First-principles data

- Cs₃FeO₃ (P2₁/c): r2SCAN cell volume per atom 23.8 Å³ per atom
- Ho₂MnOs₃ (R3̄m): r²SCAN, from the optical spectrum conduction-electron plasma energy 3.96 eV
- YMn₄Al₈ (I4/mmm): r2SCAN modulus of rigidity (G) 83 GPa, Young's modulus 193 GPa
- Mg3HgTe4 (P-43m): r2SCAN ρ_calc 4.76 g cm⁻³, decomposition energy (negative if stable) 9 meV atom⁻¹, cohesive energy (E_coh) 2.67 eV/atom
- Sc3SbTe2 (R-3m): r2SCAN enthalpy of formation -1.29 eV/atom
- CaRh2O4 (Pnma): r2SCAN cell volume per atom 10.8 Å³ per atom; vs measured: volume = 10.48 Å³/atom (diffraction)
- EuRu₂As₂ (I4/mmm): r2SCAN enthalpy of formation -0.79 eV/atom
- LiBa₂AlSi₂ (Ibam): r²SCAN+rVV10 incompressibility 36 GPa
- Ti₈C₂N₃(111) surface (C2/m): r2SCAN specific surface energy 2.26 J m-2
- Nd₃GaO₆ (Cmc2₁): r2SCAN cell volume per atom 14.9 Å³ per atom; vs measured: volume = 14.77 Å³/atom (diffraction)
- CaSn₄Te₅ (I4/mmm): HSE06 enthalpy of formation -0.58 eV/atom
- MnPtAl (P6₃/mmc): r²SCAN, for the best-conducting or the mean polarisation (remark: above a zero of ε1 at 3.79 eV that is too damped to count) lowest plasmon energy (best-conducting or mean polarization) 17.71 eV
- SrAg₂Bi₂ (P4/nmm): PBEsol cell volume per atom 27.4 Å³ per atom
- RhAg₇ (Fm3̄m): r2SCAN modulus of rigidity (G) 33 GPa, Young's modulus 92 GPa
- Mo₂O₃ (molybdenum sesquioxide) (R3̄c): Boltzmann equation in the hybrid HSE06 (remark: without scattering by spins, k-mesh untested) κ_L,max/κ_L,min at 300 K (HSE06, BTE) 3.39, LTC in the most thermally resistive direction at 300 K from the phonon Boltzmann equation at the HSE06 level 4.28 W/mK, κ_l,avg (HSE06, T = 300 K) 7.7 W/mK
- Hf2ZnN (Cmcm), (011) surface: r2SCAN specific surface energy 2.03 J m-2
- ZnCrTi(PO4)3 (R3c): r²SCAN+U modulus of rigidity (G) 63 GPa, Young's modulus 166 GPa
- Ba₃O (P6₃/mcm): r2SCAN ρ_calc 4.07 g cm⁻³, decomposition energy (negative if stable) 72 meV atom⁻¹, cohesive energy (E_coh) 3.56 eV/atom, Fermi-level density of states 0.84 per eV per atom
- MnPd₇ (Fm3̄m): phonons alone in PBEsol, with the spins held in order, at 300 K electronic mean free path ℓ (300 K, phonon scattering only) 18.4 nm, phonon-limited electrical resistivity at 300 K 7.29 μΩ cm
- Mg14CdZnO16 (P4/mmm): r2SCAN modulus of rigidity (G) 119 GPa, Young's modulus 289 GPa
- Sc₃AlO₆ (Cmc2₁), temperature: 300: Boltzmann equation in PBEsol isotropic average of κ_ph at T = 300 K from the Peierls-Boltzmann equation at the PBEsol level 4.56 W/mK, phonon thermal conductivity κ_ph in the direction where it is lowest, from the Boltzmann equation with the PBEsol functional at 300 K 3.44 W/mK, ratio of highest to lowest directional lattice thermal conductivity at 300 K from the Boltzmann transport equation with PBEsol 1.63, average fractional linewidth Γ/ω at T = 300 K from the phonon BTE with PBEsol force constants 2.37 %, coherence fraction κ_C/κ_L at 300 K (PBEsol, BTE) 17.01 %
- Li2YSi2 (I4/mmm): r²SCAN+rVV10 calculated band gap E_g 0.00 eV
- BiNiTe(100) surface (P2₁3), spin-restricted: r²SCAN+rVV10 E_vac − E_F 4.44 eV
- TlY₅Te₅ (Cm): r2SCAN modulus of rigidity (G) 27 GPa, Young's modulus 68 GPa